Calculated properties

Formula, Space group, Case, Functional, Average volume per atom [Å3/atom], observed
SnGe5Si2, P3m1, P3m1 order with 30% unlike pairs, GFN1-xTB (tight binding), 24.5, -
ordered Hg0.25Zn0.75S, "P-4m2, tetragonal", -2.4% isotropic strain within the (001) plane, Stillinger-Weber (force field), 20.6, -
LuBiAl2O6, R32, -, DFT (PBE), 10.6, -
15R-SiC, -, "ε_[0001] = -0.5%, uniaxial", GFN1-xTB (tight binding), 11.3, unstrained SiC (P3m1): volume = 10.35 Å³/atom (diffraction)
NbP, "I4_1md, tetragonal", +1.6% isotropic strain within the (001) plane, DFT (r2SCAN), 16.4, -
ordered Sn0.2Si0.3Ge0.5, "I-4m2, tetragonal", +2.4% isotropic strain within the (001) plane, rSCAN, 24.9, -
AuCuO, "Cmme, orthorhombic", -, DFT-LDA, 14.3, -
B20 CoSi, P213, -4.5% uniaxial strain along [110], GFN1-xTB (tight binding), 11.3, -
Co2Ag3Cu11, P3m1, -1.6% uniaxial strain along [0001], EAM (force field), 13.0, -
InGa2AlSb4, "Pmm2, orthorhombic", -2.25% isotropic strain within the (100) plane, DFT (PBEsol), 29.3, -
Ba2ZrTiO6, "P4/mmm, tetragonal", -, DFT (PBEsol), 13.6, -
Ba2SnTiO6, P4/mmm, +1% biaxial strain in the (110) plane, PET-OMat-S (machine-learned potential), 14.1, -